Calculated properties

At the r²SCANh level, monoclinic HfO2 (P21/c) shows a cell volume per atom of 11.5 A^3/atom. Experimentally, HfO2 (P21/c) has a volume of 11.53 Å³/atom (diffraction).

At the HSEsol level, pyrite-type NiS2 (Pa-3) (remark: in its own antiferromagnetic order) shows a magnetic moment of 0.00 μB per atom.

At the optB86b-vdW level, orthorhombic indium monobromide (Cmcm, no. 63) shows a theoretical Eg^dir of 1.22 eV. In the lab, InBr (Cmcm) shows a smallest direct gap of 2.33 eV (2 K, polarised reflection).

According to RPBE, AuBe5-type ZrNi5 (F-43m, no. 216) has a longitudinal elastic wave velocity of 5.78 km/s, a transverse acoustic velocity of 3.15 km/s and a Debye characteristic temperature of 445 K. Measurements on it find a Debye temperature of 485 K (AuBe5 type).